First-principles data

rev-vdW-DF2 gives BaMg2Sb2 (barium magnesium antimonide) (P-3m1, No. 164) a calculated smallest direct gap of 1.248 eV. PBEsol gives LaAg intermetallic (Pm-3m, No. 221) a density of 7.763 g/cm³, a mean distance to the nearest neighbour of 3.249 Å, a lattice constant a of 3.751 Å and a mean distance from the Ag site to its 8 nearest neighbours of 3.249 Å. As measured, it has a = 3.814 Å (CsCl type, polycrystal, 298 K, X-ray diffraction). PBEsol predicts that HfRu3 intermetallic (Pm-3m, No. 221) has a density of 13.49 g/cm³, a mean distance to the nearest neighbour of 2.757 Å, a lattice constant a of 3.899 Å and a mean distance from the Ru site to its 12 nearest neighbours of 2.757 Å. PBEsol gives B2 MgPd a volume of 15.5 Å³ per atom. Measurements on it find a volume of 15.19 Å³/atom (diffraction). PBE gives δ-TiCu (P4/mmm) a volume of 14.4 Å³ per atom. In experiments on it, the volume is 14.08 Å³/atom (diffraction). PBEsol predicts that rock-salt SrO has a bulk modulus of 94 GPa. Measurements on SrO (Fm-3m) find a bulk modulus of 88 GPa (ultrasonics). PBE gives gamma-ZrH (P42/mmc, No. 131) a resistivity times mean free path, ρλ (in the basal plane) of 17.95 10⁻¹⁶ Ω m² and a resistivity times mean free path, ρλ (along c) of 8.202 10⁻¹⁶ Ω m². PBEsol predicts that zinc-blende BP (F-43m) (+3% biaxial strain in the (001) plane, other dimensions held) (remark: without LO-TO splitting) has a highest zone-center phonon frequency of 766 cm⁻¹. When unstrained BP (zinc blende, F-43m) is measured, the highest zone-centre phonon is 794 cm⁻¹ (300 K, Raman scattering). r2SCAN predicts that NbZrN2 (niobium zirconium nitride) (P4/nmm, No. 129) has a density of 7.714 g/cm³, a mean distance to the nearest neighbour of 2.196 Å, a lattice constant a of 3.181 Å, a lattice constant c of 9.029 Å and a mean distance from the Nb site to its 6 nearest neighbours of 2.250 Å. PET-OMat-S (machine-learned potential) predicts that alpha-Sn (Fd-3m) (-0.8% biaxial strain in the (110) plane) has a volume of 36.4 Å³ per atom. In experiments on unstrained Sn (Fd-3m), the volume is 34.19 Å³/atom (diffraction). r2SCAN predicts that α′-Ag3In (Pm-3m) (-1.5% biaxial strain in the (001) plane, other dimensions held) has a mean Fermi velocity of 12.76 10⁵ m/s, a Drude plasma energy (mean over directions) of 8.673 eV, a Drude plasma energy (in the basal plane) of 8.682 eV, a Drude plasma energy (along c) of 8.655 eV, a resistivity times mean free path, ρλ (mean over directions) of 9.058 10⁻¹⁶ Ω m² and a resistivity times mean free path, ρλ (in the basal plane) of 9.007 10⁻¹⁶ Ω m². PBEsol gives rock-salt LiF (at 3 GPa) a lattice constant a of 3.964 Å, a density of 2.766 g/cm³, a mean distance to the nearest neighbour of 1.982 Å, a shortest distance from F to its first shell of neighbours of 1.982 Å, a longest distance from F to its first shell of neighbours of 1.982 Å and a change in volume of -3.688 %. Experimentally, LiF (Fm-3m) at ambient pressure has a = 4.02 Å (X-ray diffraction) and a density of 2.64 g/cm³ (single crystal, 295.4 K).